| compound | symmetry | case | functional | result | observed |
|---|---|---|---|---|---|
| Ni3O4 | Cmmm, no. 65 | - | r²SCAN+U | energy gain of the most stable altermagnetic configuration over the lowest non-altermagnetic one -1.9 meV per magnetic atom | - |
| ZrNbO4 | P-421m, no. 113 | - | DFT (r2SCAN) | K0 230 GPa | - |
| Cu4(SO4)Se | P4/n | - | r²SCAN+rVV10 | calculated lowest direct bandgap 0.16 eV | - |
| NbCo2 | C2/m, no. 12 | - | r²SCAN+rVV10 | calculated density 8.86 g/cc; energy relative to competing phases 64 meV/atom; energy of cohesion 5.60 eV per atom; DOS at EF 0.52 per eV per atom | - |
| Fe2Ni2PdAs4 | Pmn21, no. 31 | - | r²SCAN+rVV10 | total magnetic moment per atom 0.01 μB per atom | - |
| Mn22RuB6 | Cm | - | DFT (r2SCAN) | largest site-resolved magnetic moment 3.62 Bohr magnetons; saturation magnetisation μ_0M_s 0.29 T; magnitude of the spin polarisation of the Fermi-level density of states 50 % | - |
| TiGeF6 | R-3, no. 148 | start: r²SCAN | G₀W₀@r²SCAN | min. Eg^dir (G0W0, r2SCAN start) 7.84 eV; difference between the direct and fundamental band gaps (G0W0 from r2SCAN) 0.00 eV | - |
| FeB2 | Pmmn, no. 59 | - | DFT (r2SCAN) | largest site-resolved magnetic moment 0.46 Bohr magnetons; saturation magnetisation μ_0M_s 0.00 T; magnitude of the spin polarisation of the Fermi-level density of states 0.00 %; energy gain of the FM state over the most stable alternative spin configuration -14 meV per magnetic atom | - |
| AgGaS2 | P3m1, no. 156 | - | DFT (r2SCAN) | total magnetic moment per atom 0.00 μB per atom | - |
| Nb8Mn12Be3Al | P2/m | (001) surface | DFT (r2SCAN) | vacuum work function 3.88 eV | - |
| MgV2Se4 | C2/m | - | r²SCAN+rVV10 | largest site-resolved magnetic moment 1.87 Bohr magnetons; saturation magnetisation μ_0M_s 0.33 T; energy gain of the FM state over the most stable alternative spin configuration 5 meV per magnetic atom | - |
| La4Co3GeC3 | Pm-3n, no. 223 | - | DFT (r2SCAN) | calculated density 6.62 g/cc; energy relative to competing phases 68 meV/atom; energy of cohesion 5.47 eV per atom; DOS at EF 0.56 per eV per atom | - |
| Cs5KAsI3 | P21/c, no. 14 | - | DFT (r2SCAN) | formation energy per atom -1.23 eV per atom | - |
| LiCrO2 | R-3m | - | r²SCAN+U | largest site-resolved magnetic moment 2.40 Bohr magnetons; saturation magnetisation μ_0M_s 0.00 T; energy gain of the FM state over the most stable alternative spin configuration -62.8 meV per magnetic atom | - |
| LaCmAu2 | P21/m | transition: Néel | r²SCAN disordered spins | mean-field Néel temperature T_N from disordered spin configurations 147 K | - |
| SrCuAsF7 | P21/c, no. 14 | - | r²SCAN+rVV10 | volume per atom 14.8 Å³/atom | - |
| MgNb2Si | Pbcm, no. 57 | - | DFT (r2SCAN) | total magnetic moment per atom 0.00 μB per atom | - |
| Cs2CdSe3(010) slab | Cc, no. 9 | - | r²SCAN+rVV10 | ionisation energy 3.79 eV | - |
| Mn3RhH | Ama2 | - | DFT (r2SCAN) | calculated density 7.64 g/cc; energy relative to competing phases 46 meV/atom; energy of cohesion 3.71 eV per atom; DOS at EF 0.46 per eV per atom | - |
| ZrPtGe | F-43m, no. 216 | - | DFT (r2SCAN) | volume per atom 19.6 Å³/atom | ZrPtGe (Pnma): volume = 16.91 Å³/atom (295 K, diffraction) |
| La2YRhO6 | C2/c, no. 15 | - | DFT (r2SCAN) | formation energy per atom -3.06 eV per atom | - |
| MgScN | P4/nmm, no. 129 | - | DFT (r2SCAN) | formation energy per atom -0.59 eV per atom | - |
| Sb2B4O8(C2O4) | P21/c | - | r²SCAN+rVV10 | volume per atom 11.9 Å³/atom | - |
| SrB2O3F2 | P321, no. 150 | - | hybrid DFT (HSE06) | volume per atom 9.8 Å³/atom | - |